Computed values

We ran DFT-PBE on SnGaAlCd$_{3}$O$_{8}$ in Cm, No. 8 (+2% biaxial strain in the (010) plane) and found that its electron band mass is 0.16 m_0.

We ran SevenNet-0 (machine-learned potential) on AlBiO$_{3}$ in I4/mcm, No. 140 and found that its volume is 11.0 Å³ per atom.

We ran DFT-PBEsol on NiAl$_{3}$ (nickel trialuminide) in R$\bar{3}$m, No. 166 (-1.5% biaxial strain in the (0001) plane) and found that its relative change in the (0001) interplanar spacing is 1.052 %.

We ran DFT-PBE on Al$_{2}$Cu$_{5}$Rh in R$\bar{3}$m, No. 166 and found that its mean density of states in a window of roughly ±0.2 eV centred on E$_{F}$ is 0.313 states/eV per atom.

When ZrSSe in P3m1, No. 156 is calculated with rev-vdW-DF2, the formation enthalpy is -1.60 eV per atom.

We ran DFT-PBE on Ti$_{2}$SrCaO$_{6}$ in P4mm, No. 99 (+3% biaxial strain in the (001) plane) and found that its volume is 12.5 Å³ per atom.

When VHo$_{2}$PO$_{8}$ in I$\bar{4}$m2, No. 119 is calculated with PBE+U, the a-axis length is 7.075 Å and the c-axis lattice parameter is 6.184 Å.

When wolframite-type MgWO4 in P2/c (+1.6% biaxial strain in the (100) plane, other dimensions held) is calculated with DFT-PBEsol, the strain energy is 5.285 meV/atom and the average in-plane normal stress (+ tensile, − compressive) is 5.147 GPa.

We ran DFT-PBEsol on Hf2ZrTaO8 in Pmm2 and found that its formation enthalpy is -3.23 eV per atom.

We ran DFT-r2SCAN on GeSb$_{2}$Te$_{4}$ (GST124) in R$\bar{3}$m, No. 166 (-2.25% uniaxial strain along [1-100], other dimensions held) and found that its mean density of states in a window of roughly ±0.2 eV centred on E$_{F}$ is 0.323 states/eV per atom.

We ran DFT-PBEsol on HgCdMgSe$_{3}$ in P3m1, No. 156 (-1.6% biaxial strain in the (11-20) plane) (remark: doubtful: the gap is so narrow that the bands may be inverted) and found that its electron band mass is 0.04 m_0.

We ran DFT-r2SCAN on NiPdRbF$_{5}$ in Imma, No. 74 and found that its net magnetization is 0.00 μB per atom.

When ordered Mg$_{0.5}$Zn$_{0.5}$O in Pmma, No. 51 (+2% biaxial strain in the (100) plane, other dimensions held) is calculated with PBE+D3(BJ), the ε(0) is 11.7.

We ran SevenNet-l3i5+D3(BJ) (machine-learned potential) on ZrHfGe$_{2}$O$_{8}$ in I$\bar{4}$, No. 82 (+3% biaxial strain in the (001) plane) and found that its strain energy is 23.98 meV/atom and its average in-plane normal stress (+ tensile, − compressive) is 11.81 GPa.

When HgCdSSe in P3m1, No. 156 (-1.6% uniaxial strain along [0001]) is calculated with PBEsol+D3, the lowest zone-center optical phonon frequency (negative if imaginary) is 27.89 1/cm.

We ran r2SCAN+D3(BJ) on Al$_{3}$InP$_{2}$As$_{2}$ in P3m1, No. 156 (on the lattice of GaAl3P2As2) and found that its computed minimum direct band gap is 1.558 eV.

When AlGa3O6 in R3 (+3% biaxial strain in the (0001) plane, other dimensions held) is calculated with DFT-PBE, the lowest zone-center optical phonon frequency (negative if imaginary) is 137.3 1/cm, the ε$_{∞}$ (isotropic average) is 4.397, the isotropically averaged refractive index n(λ → ∞) is 2.097 and the double refraction (n$_{e}$ − n$_{o}$) is -0.044.

When GaSc$_{4}$YN$_{6}$ in P4mm, No. 99 (+2% uniaxial strain along [001]) is calculated with DFT-PBEsol (remark: doubtful: the gap is so narrow that the bands may be crossed or inverted), the computed minimum direct band gap is 0.023 eV.

We ran DFT-PBEsol on ordered Sn$_{0.25}$Ge$_{0.75}$ in Cm, No. 8 and found that its a-axis length is 21.66 Å, its b is 4.153 Å, its c-axis lattice parameter is 6.844 Å, its density ρ is 5.448 g/cm3, its mean NN distance is 2.502 Å and its lattice angle β of the conventional cell is 90.03 °.

We ran DFT (LDA) on SnPbSeTe in P4/mmm, No. 123 (+1.5% biaxial strain in the (001) plane) and found that its strain energy is 5.756 meV/atom and its average in-plane normal stress (+ tensile, − compressive) is 2.030 GPa.

When ordered InP$_{0.5}$As$_{0.5}$ in R3m, No. 160 (on the lattice of In2PSb) is calculated with DFT-r2SCAN, the computed energy band gap is 0.00 eV.

We ran DFT (LDA) on InAlS3 in R32 and found that its electron band mass is 0.13 m_0.

We ran SevenNet-l3i5 (machine-learned potential) on BiAuSr in P6$_{3}$/mmc, No. 194 (+1% biaxial strain in the (10-10) plane) and found that its volume is 31.4 Å³ per atom. When unstrained BiAuSr (P63/mmc) is measured, the volume is 28.80 Å³/atom (diffraction).

When Mg$_{4}$As$_{2}$Te in P$\bar{6}$m2, No. 187 is calculated with DFT-PBEsol (remark: without LO-TO splitting), the highest optical phonon frequency at Γ is 416 1/cm.

When CaSr$_{2}$F$_{6}$ in Immm, No. 71 (+3.6% biaxial strain in the (001) plane) is calculated with PET-MAD-S 1.6 (machine-learned potential), the volume is 15.9 Å³ per atom.

When NiAg$_{2}$O$_{2}$ in R$\bar{3}$m, No. 166 is calculated with DFT-PBEsol, the mean density of states in a window of roughly ±0.2 eV centred on E$_{F}$ is 0.547 states/eV per atom, the spin polarization around the Fermi energy is 46.88 % and the maximum spin magnetic moment on a single atom is 0.379 μB.

We ran DFT-PBEsol on AlIn$_{2}$As$_{3}$ in P3m1, No. 156 and found that its bulk modulus B$_{0}$ is 61 GPa.

When Cu$_{2}$H$_{2}$OS in Pm, No. 6 (-1.6% biaxial strain in the (001) plane) is calculated with DFT-PBE, the lowest zone-center optical phonon frequency (negative if imaginary) is -110.6 1/cm.

We ran SevenNet-l3i5 (machine-learned potential) on SnGaCo$_{2}$ in P4/mmm, No. 123 (remark: doubtful: it relaxed to a cell whose proportions differ from the given one's by over 8%) and found that its volume is 13.8 Å³ per atom.

We ran DFT-r2SCAN on ordered PbS$_{0.25}$Se$_{0.75}$ in P4/mmm, No. 123 (-4.5% uniaxial strain along [001], other dimensions held) and found that its applied uniaxial stress (σ > 0 for tension) is -7.958 GPa.

We ran r2SCAN+rVV10 on NiCoFe$_{2}$ in Pmm2, No. 25 and found that its computed energy band gap is 0.00 eV.

When a sheet of Al5InTe3Se3 (+4% biaxial strain in its plane) is calculated with DFT-r2SCAN, the mean NN distance is 2.573 Å, the thickness between the outermost atoms is 5.056 Å, the minimum distance from Te to its nearest neighbors is 2.687 Å and the d$_{max}$ from Te to its first coordination shell is 2.734 Å.